DFT results

formula  space group  case  functional  theoretical E_gap [eV]  lab value
Cu₃Pt₂Co  Pmmm  -  PBEsol+SOC  0.00  -
Lu2S3  Pnma  -  rev-vdW-DF2  0.59  Lu2S3 (R-3c): band gap 3.44 eV (295 K, optical absorption edge)
PdS2Br6  P-1  at 8 GPa  HSE06  1.43  -
C2H4N4  P21/c  at 1.5 GPa  GW (G0W0@HSE06)  8.17  -
C₆H₁₆O₄P₂  P1̄  at a pressure of 8 GPa  HSE06+D3  4.28  -
Hf₂O  P3̄m1  -  HSE06  0.00  -
MgMoNbC  P3̄m1  lattice fixed to that of NbMoInC  HSEsol  0.00  -
Ba2SrY3Ag3Sn3  Imm2  -2% biaxial strain in the (100) plane  PBEsol  0.00  -